| Formula | Space group | System | Method | Remark | Result | experimental value |
|---|---|---|---|---|---|---|
| rhombohedral LaCuO3 | - | vanadium dopant on a lanthanum site, 1/8 substitution | r2SCAN | - | density of states within about 0.4 eV of the Fermi level 0.269 states/eV per atom | - |
| Y2FeC4 | Ibam, no. 72 | neutral antisite iron on the yttrium sublattice (FeY), supercell size: 28 atoms | PBEsol | - | density of states within about 0.4 eV of the Fermi level 0.322 states/eV per atom; spin polarisation near the Fermi level -17.78 %; net spin moment of the cell 3.084 μB; largest spin moment on one atom 2.286 μB | - |
| NaAlSi | P4/nmm | Ga substituting for Si, 1 in 8 | r2SCAN | - | density of states within about 0.4 eV of the Fermi level 0.138 states/eV per atom | - |
| PdIn6 | P4/mmm | neutral In interstitial, 28-atom cell | PBEsol | - | density of states within about 0.4 eV of the Fermi level 0.447 states/eV per atom | - |
| NbNiGe | Pnma, no. 62 | - | r2SCAN | - | density of states within about 0.4 eV of the Fermi level 0.589 states/eV per atom | - |
| RuNi8 | I4/mmm, no. 139 | neutral antisite ruthenium on the nickel sublattice (RuNi) (next to 11 Ni and 1 Ru), supercell size: 27 atoms | PBEsol | - | density of states within about 0.4 eV of the Fermi level 1.524 states/eV per atom; spin polarisation near the Fermi level -20.55 %; largest spin moment on one atom 0.798 μB | - |
| Ta2TiC3 | P-3m1 | neutral C vacancy (site 3 of 4), 48-atom cell | PBEsol | - | density of states within about 0.4 eV of the Fermi level 0.309 states/eV per atom | - |
| Y3PtAl3Ge2 | P-62m | neutral Al-on-Ge antisite, 27-atom cell | r2SCAN | - | density of states within about 0.4 eV of the Fermi level 0.358 states/eV per atom | - |
| Ca2IrGaO6 | C2/m, no. 12 | aluminum dopant on a gallium site (AlGa), 1/4 substitution | HSE06 | - | density of states within about 0.4 eV of the Fermi level 0.023 states/eV per atom; spin polarisation near the Fermi level -95.88 %; net spin moment of the cell 8 μB; largest spin moment on one atom 1.052 μB | - |
| LiRuPb2O6 | P21/c | - | PBEsol | - | density of states within about 0.4 eV of the Fermi level 0.370 states/eV per atom; spin polarisation near the Fermi level 9.36 %; largest spin moment on one atom 0.602 μB | - |
| TiPdIn | P-62m, no. 189 | - | WC | - | density of states within about 0.4 eV of the Fermi level 0.787 states/eV per atom | - |
| Ti5Ru8Al3 | P2/m | neutral Ru-on-Ti antisite (next to 1 Al, 8 Ru and 5 Ti), 32-atom cell | r2SCAN+rVV10 | - | density of states within about 0.4 eV of the Fermi level 0.477 states/eV per atom | - |
| Ti5MnIr6 | P2/m, no. 10 | - | PBEsol | not the ground state | density of states within about 0.4 eV of the Fermi level 0.780 states/eV per atom; spin polarisation near the Fermi level -12.22 %; shear modulus (Hill average) 97.01 GPa; Young's modulus (Hill average) 256.2 GPa; largest spin moment on one atom 3.253 μB; Poisson's ratio (Hill average) 0.321 | - |
| Zr5Te6 | P-3m1 | Cl substituting for Te (site 1 of 3), 1 in 18 | PBEsol | - | density of states within about 0.4 eV of the Fermi level 0.606 states/eV per atom | - |
| Zr3Zn3N | Fd-3m, no. 227 | - | HISS | - | density of states within about 0.4 eV of the Fermi level 0.500 states/eV per atom | - |
| Pd2AgZn | Fm-3m, no. 225 | cobalt dopant on a palladium site (CoPd), 1/16 substitution | PBEsol | - | density of states within about 0.4 eV of the Fermi level 0.338 states/eV per atom; spin polarisation near the Fermi level -31.48 %; largest spin moment on one atom 1.283 μB | - |
| Hf3Fe2In3 | P31m, no. 157 | tin dopant on an indium site (SnIn), 1/9 substitution | PBEsol | - | density of states within about 0.4 eV of the Fermi level 0.762 states/eV per atom | - |
| Mo2V2S3Se5 | Pm, no. 6 | - | LDA | - | density of states within about 0.4 eV of the Fermi level 0.549 states/eV per atom | - |
| Hf4C3Ge | P63/mmc | - | LDA | - | density of states within about 0.4 eV of the Fermi level 0.209 states/eV per atom | - |
| rock-salt TaC | - | rhenium dopant on a tantalum site (ReTa), 1/16 substitution | HSE06 | - | density of states within about 0.4 eV of the Fermi level 0.267 states/eV per atom | - |
| NbCrS5 | P21/m | - | r2SCAN | - | density of states within about 0.4 eV of the Fermi level 0.260 states/eV per atom; spin polarisation near the Fermi level 54.13 %; largest spin moment on one atom 2.699 μB | - |
| Y8Sb3Te4S | R-3m, no. 166 | manganese dopant on an antimony site (MnSb), 1/6 substitution | r2SCAN+rVV10 | - | density of states within about 0.4 eV of the Fermi level 0.461 states/eV per atom | - |
| In3Al2N4As | Cm, no. 8 | germanium dopant on an aluminum site (GeAl) (next to 1 N), 1/6 substitution | PBEsol | - | density of states within about 0.4 eV of the Fermi level 0.079 states/eV per atom | - |
| Ni3CuS8 | R-3, no. 148 | neutral sulfur-site vacancy (VS) (next to 3 Ni and 1 S), supercell size: 24 atoms | mBEEF | - | density of states within about 0.4 eV of the Fermi level 0.562 states/eV per atom | - |
| Cu10Sn3 | P63/m, no. 176 | bismuth dopant on a tin site (BiSn), 1/6 substitution | r2SCAN+SOC | - | density of states within about 0.4 eV of the Fermi level 0.237 states/eV per atom | - |
| TaWSe3Te | P3m1, no. 156 | antimony dopant on a tantalum site (SbTa) (next to 3 Se and 3 Te), 1/8 substitution | r2SCAN+SOC | doubtful: the cells may differ in a second way, such as a distortion that only some of them made, so their differences needn't come from the stated change | density of states within about 0.4 eV of the Fermi level 0.309 states/eV per atom | - |
| Pt2Ni4Al5Ga | I4mm, no. 107 | two widely spaced dopants | r2SCAN | - | density of states within about 0.4 eV of the Fermi level 0.391 states/eV per atom; interaction energy of the pair (negative for attraction) 0.173 eV | - |
| NiRh7Pd2 | C2 | - | PBEsol | - | density of states within about 0.4 eV of the Fermi level 1.565 states/eV per atom; spin polarisation near the Fermi level -0.80 %; largest spin moment on one atom 0.233 μB; energy of mixing from Rh4Pd and Ni4Pd in the Immm structure 20.06 meV/atom | - |
| MnNi2 | I41/amd | - | PBEsol+SOC | - | density of states within about 0.4 eV of the Fermi level 0.988 states/eV per atom; largest spin moment on one atom 3.106 μB; largest orbital moment on one atom, in size 0.027 μB | - |
| Mn2Ga5 | P4/mbm | - | PBEsol | - | density of states within about 0.4 eV of the Fermi level 0.452 states/eV per atom; spin polarisation near the Fermi level -20.85 %; largest spin moment on one atom 2.153 μB | ordered moment 1.777 μB (for Mn, neutron diffraction) |
| NbRu5NiAl5 | I-4m2, no. 119 | neutral aluminum-site vacancy (VAl) (site 1 of 3), supercell size: 24 atoms | GAM | - | density of states within about 0.4 eV of the Fermi level 0.706 states/eV per atom | - |
| Ca4Cu | P-1 | Ag substituting for Cu, 1 in 6 | rev-vdW-DF2 | - | density of states within about 0.4 eV of the Fermi level 0.947 states/eV per atom | - |